First-principles data

compound & space group & system & theory & remark & result & experimental value \\
\hline
Si$_{2}$GeO$_{6}$ & C222, #21 & (001) in-plane biaxial strain of -2% & r²SCAN & - & effective mass of electrons 0.54 m_e & - \\
AlGa$_{2}$P$_{3}$ & I$\bar{4}$m2, #119 & pressurized to 8 GPa & GW (G₀W₀@PBE) & - & calculated minimum direct band gap 2.417 eV & - \\
SnTiZr$_{2}$S$_{8}$ & P2/m, #10 & +0.75% uniaxial deformation along [100] & PBE+D3(BJ) & - & density of states within about 0.4 eV of the Fermi energy 0.129 states/eV per atom; total energy per atom referenced to zero strain 0.397 meV per atom; uniaxial normal stress (compression negative) 0.885 GPa & - \\
CoS & P4/nmm, #129 & - & PBE+D3(BJ) & - & E$_{form}$ -0.5 eV atom⁻¹ & CoS (β, P63/mmc): formation enthalpy -19.8 kcal/mol, or -0.429 eV/atom (298 K) \\
TiZrPb$_{2}$O$_{6}$ & R3m, #160 & - & MACE-MPA-0+D3(BJ) (machine-learned potential) & - & E − E(Cm) -0.20 meV per atom & - \\
GePbCSn & P3m1, #156 & - & rev-vdW-DF2 & - & density of states within about 0.2 eV of the Fermi energy 0.306 states/eV per atom & - \\
RbNiInF6 & Imma & - & r²SCAN & - & total magnetic moment per atom 0.0 Bohr magnetons per atom & - \\
ScGe & Cmcm, #63 & - & PET-MAD-S 1.6 (machine-learned potential) & - & volume 19 Å3/atom & - \\
NbTi$_{5}$N$_{6}$ & C2/m, #12 & (001) in-plane biaxial strain of +1.5% & PBEsol & - & density of states within about 0.4 eV of the Fermi energy 0.426 states/eV per atom; total energy per atom referenced to zero strain 8.208 meV per atom; mean in-plane stress (negative in compression) 8.972 GPa & - \\
SnHfP$_{2}$I$_{2}$ & Pm, #6 & - & PBE+D3(BJ) & - & shortest P nearest-neighbour distance 2.547 angstrom; maximum first-shell P–neighbour separation r$_{max}$ 2.626 angstrom & - \\
In$_{2}$Zn$_{2}$Na & I4/mmm, #139 & - & PET-OMat-S (machine-learned potential) & - & elastic stiffness constant C$_{11}$ 29.78 GPa; elastic stiffness constant C$_{12}$ 38.66 GPa; elastic stiffness constant C$_{13}$ 24.05 GPa; elastic stiffness constant C$_{33}$ 66.07 GPa; elastic stiffness constant C$_{44}$ 12.00 GPa & - \\
Ba$_{2}$Sb$_{2}$O$_{5}$ & P2$_{1}$/c, #14 & (001) in-plane biaxial strain of -1% & PBEsol+D3(BJ) & - & calculated band gap E$_{g}$ 1.7 eV & - \\
TiCo & Pm-3m & -4.5% biaxial strain in the (001) plane & MEAM (force field) & without LO-TO splitting & top zone-centre optical mode 305 cm⁻¹ & - \\
AlGaN$_{2}$ & P3m1, #156 & - & SCAN & - & calculated minimum direct band gap 3.330 eV & - \\
AgNaH$_{2}$O$_{2}$ & P2$_{1}$2$_{1}$2, #18 & - & PBE0@PBE & - & calculated minimum direct band gap 4.042 eV & - \\
PtS & P4$_{2}$/mmc, #131 & (001) in-plane biaxial strain of +2% & GFN1-xTB (tight binding) & doubtful: it relaxed to a cell whose proportions differ from the given one's by over 8% & volume 19 Å3/atom & unstrained PtS (P42/mmc): volume 18.36 Å³/atom (diffraction) \\